Computed values

formula; experimental value; method; bulk elastic modulus [GPa]
corundum-type dititanium trioxide; bulk modulus = 206 GPa (powder, synchrotron X-ray diffraction in a diamond anvil cell); PBE0; 204